Computed values

In experiments on Si3N4 (amorphous), the electron mass is 0.5 m_e (film, approximate value).
Task: estimate the GLLB-SC result for cubic trisilicon tetranitride.
Answer: effective mass of electrons 0.41 m_0

In the lab, KCu4Se3 (P4/mmm) shows a band gap of 0 eV (metallic, no gap).
Task: estimate the PBE result for KCu4Se3 [P4/mmm].
Answer: calculated electronic band gap 0.0 eV

Q: What does EAM (force field) give for Ni3Cu5 [P2/m]?
A: The average volume per atom is 11 A^3/atom.

Task: estimate the PET-MAD-S 1.6 (machine-learned potential) result for WTiO₄ [#119] (ε_biax = +2% in the (001) plane, all other strains zero).
Answer: min. optical phonon freq. at Γ (imag. as negative) 101.3 cm^-1